Computed values

monoclinic PdCo2Pt5Ni2 (space group P2/m, no. 10) (uniaxial [100] strain of -2%) was studied in EAM (force field), where its volume equals 13.2 Å³ per atom.

monoclinic Ca4Sn2S3O5 (space group Pm, no. 6) ((001)-plane biaxial strain: +1%, cell clamped out of plane) was studied in SCAN+rVV10, where its calculated smallest direct gap equals 1.143 eV.

hexagonal CaLaPt2Ni6B2 (space group P6/mmm, no. 191) ((0001) biaxial strain, ε = +2%) was studied in WC, where its volume equals 13.7 Å³ per atom.

Within HSE06+D3, skippenite (Bi2Se2Te) (uniaxial [0001] strain of +1.2%) is found to have an onset of strong absorption (10 per μm) of 1.839 eV, a reflectance at 589 nm of 52.97 %, a refractive index at 589 nm of 5.914, an extinction coefficient at 589 nm of 1.580, a refractive index at 193 nm of 0.913 and an extinction coefficient at 193 nm of 1.611.

orthorhombic Ta6WMo (space group Pmmm, no. 47) was studied in DFT-r2SCAN, where its volume equals 17.4 Å³ per atom.

Within DFT (LDA), tetragonal YGe2 (space group I41/amd, no. 141) is found to have a formation energy of -0.59 eV per atom.

GaAlSe2 (space group P-6m2) (-2% biaxial strain in the (0001) plane) was studied in HSE06+D3, where its lattice constant a equals 3.674 Å, its lattice constant c equals 16.73 Å, its density equals 4.323 g/cm³, its mean distance to the nearest neighbour equals 2.428 Å, its shortest distance from Al to its first shell of neighbours equals 2.423 Å and its longest distance from Al to its first shell of neighbours equals 2.573 Å.

InGa3AsPSb2 (space group I212121) was studied in HSE12s, where its calculated band gap equals 0.71 eV.

Within r²SCAN+D3(BJ), trigonal YCuP2Te6 (space group P-31c, no. 163) (at the lattice parameters of YCuP2Se6) is found to have a density of states within about 0.4 eV of the Fermi level of 0.275 states/eV per atom.

As4SeS2 (space group R-3m) was studied in r²SCAN+rVV10, where its bulk modulus equals 38 GPa.

monoclinic barium orthosilicate (space group P21/m, no. 11) was studied in MACE-MPA-0+D3(BJ) (machine-learned potential), where its volume equals 17.7 Å³ per atom. Measurements on Ba2SiO4 (Pnma) find a volume of 15.84 Å³/atom (diffraction).

Within LDA (VWN), tetragonal FeRhPdMn (space group I-4m2, no. 119) (at 3 gigapascals) is found to have a magnetic moment of 0.01 μB per atom.

Within DFT-PBEsol, cubic potassium hexachlorotantalate(IV) (space group Fm-3m, no. 225) is found to have a volume of 25.7 Å³ per atom. Experiment gives K2TaCl6 (Fm-3m) a volume of 27.72 Å³/atom (293 K, diffraction).

Within DFT (LDA), cubic ScCo2 (space group Fd-3m, no. 227) is found to have a density of states within about 0.2 eV of the Fermi level of 1.255 states/eV per atom and a largest spin moment on one atom of 0.000 μB.

orthorhombic Mg3InSn4 (space group Pmmm, no. 47) was studied in BEEF-vdW, where its formation energy equals -0.04 eV per atom.

rhombohedral Ti3V3MoNi (space group R-3, no. 148) was studied in MACE-MPA-0 (machine-learned potential), where its elastic constant C44 equals 30.00 GPa, its Poisson's ratio (Hill average) equals 0.377, its longitudinal speed of sound in a polycrystal equals 4.993 km/s, its transverse speed of sound in a polycrystal equals 2.219 km/s and its elastic Debye temperature equals 306.5 K.

orthorhombic V5W3Pd4 (space group Imm2, no. 44) was studied in DFT-HSE06 (remark: doubtful: it includes the strain energy of another functional's geometry), where its formation energy equals -0.18 eV per atom.

tetragonal Fe6Ga2N (space group P4/mmm, no. 123) was studied in DFT-HSE06, where its calculated band gap equals 0.00 eV.

anticotunnite lithia ((100) biaxial strain, ε = +1.5%) was studied in MN15, where its calculated smallest direct gap equals 8.973 eV.

Within DFT-r2SCAN, tetragonal Ga7N2P5 (space group I-4m2, no. 119) is found to have a lattice constant a of 3.682 Å, a lattice constant c of 35.92 Å, a density of 4.575 g/cm³ and a mean distance to the nearest neighbour of 2.216 Å.

Within PET-OMat-S+D3(BJ) (machine-learned potential), orthorhombic BaBF5 (space group Pmn21, no. 31) ((001) biaxial strain, ε = +0.5%) is found to have a volume of 14.1 Å³ per atom.

HfNb3C3Si (space group R3m) was studied in DFT-HSE06, where its calculated band gap equals 0.00 eV.

Within DFT-r2SCAN, monoclinic CoPtNi4Al8 (space group P2/m, no. 10) is found to have a density of 6.299 g/cm³, a mean distance to the nearest neighbour of 2.417 Å, a lattice constant a of 6.920 Å, a lattice constant b of 4.054 Å, a lattice constant c of 7.041 Å and a β of the conventional cell of 109.9 °.

Within HSE06+BSE, trigonal Sr2CoZnO2S2 (space group P3m1, no. 156) is found to have a binding energy of the lowest direct exciton of 2.230 eV and an energy of the lowest bright exciton of 2.619 eV.